Calculated properties

Compound & Space group & System & Method & Remark & Result & measured \\
\hline
CdZn4SeTe4 & R3m & -2.4% biaxial strain in the (10-10) plane & r²SCAN & without LO-TO splitting & highest zone-center phonon frequency 229 cm-1 & - \\
ZnMgS2 & Pna2_1, no. 33 & - & r²SCAN & without LO-TO splitting & highest zone-center phonon frequency 363 cm-1 & - \\
BaPd2Au & R-3m & - & PBEsol & - & volume 23.9 Å³/atom & - \\
Ga4InSb3As2 & R3m, no. 160 & - & HSE06 & - & formation energy -0.26 eV/atom & - \\
InRh2Mg & Fm-3m, no. 225 & - & r²SCAN & - & density of states within about 0.2 eV of the Fermi level 0.318 states/eV per atom & - \\
Au2CsPSe4 & I222, no. 23 & pressurized to 1.5 GPa & GW (G0W0 from r2SCAN) & - & calculated smallest direct gap 2.438 eV & - \\
Ir2TaNb5 & P-4m2, no. 115 & - & WC & - & calculated band gap 0.00 eV & - \\
ZnMoZrHf & P4mm, no. 99 & - & HSE06 & - & lowest optical phonon at the zone centre (negative if imaginary) 81.98 cm⁻¹ & - \\
chalcopyrite ZnGeAs2 & I-42d & - & PBE0 & - & calculated band gap 1.62 eV & band gap 1.15 eV \\
Ag6AsPS8 & Pm, no. 6 & -1.6% uniaxial deformation along [100] & r²SCAN & - & energy relative to the unstrained cell 0.386 meV/atom; uniaxial stress, positive in tension -0.285 GPa & - \\
Nb2MoTaTi2C6 & C2, no. 5 & - & PBEsol & doubtful: it relaxed to a cell whose proportions differ from the given one's by over 8% & volume 10.5 Å³/atom & - \\
Co3PdSi4 & R3, no. 146 & - & LDA & - & calculated band gap 0.00 eV & - \\
BaCu2Al & R-3m & +2.25% uniaxial strain along [0001], other dimensions held & LDA & without LO-TO splitting & highest zone-center phonon frequency 336 cm-1 & - \\
InAgSc2 & P4/mmm, no. 123 & pressurized to 1 GPa & PBEsol & - & calculated band gap 0.00 eV & - \\
Zn2Au8ScHf & P-1, no. 2 & - & HSE12s & - & density of states within about 0.4 eV of the Fermi level 0.289 states/eV per atom & - \\
Ag4ZnCa & F-43m, no. 216 & - & MACE-MPA-0 (machine-learned potential) & - & longitudinal speed of sound in a polycrystal 3.301 km/s; transverse speed of sound in a polycrystal 1.418 km/s; elastic Debye temperature 174.0 K & - \\
ZnBa2O2Br2 & C2/m, no. 12 & - & MACE-MPA-0 (machine-learned potential) & - & bulk modulus 31 GPa & - \\
Mn2Mg2SeTe3 & P-4m2, no. 115 & - & HLE16 & not the ground state & hole mass (harmonic mean over directions) 0.561 m_e; largest spin moment on one atom 4.591 μB & - \\
Sn4Ge7Si & P3m1 & -1% biaxial strain in the (0001) plane & r²SCAN & - & lattice constant a 4.144 Å; lattice constant c 21.03 Å; density 5.370 g/cm³; mean distance to the nearest neighbour 2.538 Å; shortest distance from Sn to its first shell of neighbours 2.585 Å; longest distance from Sn to its first shell of neighbours 2.730 Å & - \\
Ge2Sn2S3Se & R3m, no. 160 & - & PBEsol & without LO-TO splitting & highest zone-center phonon frequency 244 cm-1 & - \\
SiTe & Cmc2_1, no. 36 & - & rVV10 & - & calculated band gap 0.15 eV & SiTe (amorphous): optical gap 1.24 eV (mobility edge to mobility edge transition, pump-probe reflectivity) \\
CoNiCu & P3m1 & - & MACE-MPA-0 (machine-learned potential) & - & elastic constant C44 67.73 GPa; Poisson's ratio (Hill average) 0.299; longitudinal speed of sound in a polycrystal 5.596 km/s; transverse speed of sound in a polycrystal 2.998 km/s; elastic Debye temperature 444.8 K & - \\
SnGa2ZnAs4 & I-42m, no. 121 & - & PET-MAD-S 1.6 (machine-learned potential) & without LO-TO splitting & highest zone-center phonon frequency 250 cm-1 & - \\
Ca4BaTe5 & C2/m, no. 12 & - & MACE-MPA-0 (machine-learned potential) & - & volume 35.1 Å³/atom & - \\